Calculated properties

Within HSE06+D3, CHBr3 (P63, no. 173) (at 8 GPa) is found to have an electron effective mass of 0.68 m_e.
Within HSE06+D3(BJ), ordered ZrI2.5Cl0.5 (Amm2, no. 38) (remark: doubtful: this method may have relaxed the cell to another structure than the given one) is found to have an electron effective mass of 0.78 m_e.
Within PBEsol, NaLaIn2I6 (R3, no. 146) (-4.5% uniaxial strain along [0001], other dimensions held) (remark: doubtful: two programs disagree under PBEsol) is found to have an electron effective mass of 2.46 m_e.
Within WC, Ge2TeS3 (C2) (+1% uniaxial strain along [010]) is found to have an electron effective mass of 0.89 m_e.
SnMnO4 (P21/c, no. 14) was studied in PBEsol (remark: doubtful), where its electron effective mass equals 1.12 m_e.
Hf2Zr2S7Se (P3m1, no. 156) (-1% uniaxial strain along [0001]) was studied in r2SCAN, where its electron effective mass equals 0.68 m_e.
Within HSE06+D3, He (Fm-3m, no. 225) (remark: doubtful: two programs disagree under rVV10) is found to have an electron effective mass of 1.13 m_e.
Cd3Be2STe4 (Cm) was studied in r2SCAN, where its electron effective mass equals 0.17 m_e.
Within HSE06, LaF3 (P63/mmc, no. 194) is found to have an electron effective mass of 3.65 m_e.
Within r²SCAN+D3(BJ), C6H4Br2O2Se (Pc, no. 7) (remark: doubtful) is found to have an electron effective mass of 1.02 m_e.
ZnGa3AsTe4 (P1, no. 1) (on the lattice of ZnIn3AsTe4) was studied in AK13, where its electron effective mass equals 0.22 m_e.
Within r2SCAN, Nb2O5 (Pbam, no. 55) (remark: doubtful) is found to have an electron effective mass of 0.77 m_e. In experiments on Nb2O5 (α), the electron mass is 4 m_e (oxygen-deficient, n-type, Seebeck effect).
Sr2GeO2S2 (C2/m, no. 12) was studied in PBEsol+D3 (remark: doubtful), where its electron effective mass equals 1.07 m_e.
NaLiV2S4 (P-3m1) was studied in PBEsol, where its electron effective mass equals 0.87 m_e.
Within r2SCAN, a two-dimensional (2D) nanosheet of ZrS2 is found to have an electron effective mass of 0.53 m_e.
Within rVV10, C2H6N10O2 (P-1, no. 2) (remark: doubtful: two programs disagree under rVV10) is found to have an electron effective mass of 4.29 m_e.
Within PBEsol+U, Rb2VSeCl5 (I4mm) (remark: doubtful) is found to have an electron effective mass of 3.32 m_e.
Li4OBr2 (I4/mmm, no. 139) (-1% biaxial strain in the (110) plane) was studied in LDA, where its electron effective mass equals 0.42 m_e.
C5H4N2O3S2 (P-1, no. 2) (at 1 GPa) was studied in HISS, where its electron effective mass equals 2.24 m_e.
ZrMnO4 (P21/c, no. 14) was studied in PBEsol (remark: doubtful), where its electron effective mass equals 0.64 m_e.
Within r2SCAN, ZnTe (P6422, no. 181) (-3.6% biaxial strain in the (11-20) plane) is found to have an electron effective mass of 0.09 m_e. When unstrained ZnTe (F-43m) is measured, the electron mass is 0.13 m_e.
Within HLE17, CsNaInBi (R3m, no. 160) (remark: doubtful) is found to have an electron effective mass of 0.72 m_e.
In8AlGaP6As4 (C2, no. 5) was studied in PBEsol, where its electron effective mass equals 0.03 m_e.
Ca2GeS3 (C2/c, no. 15) was studied in rSCAN (remark: doubtful), where its electron effective mass equals 0.62 m_e.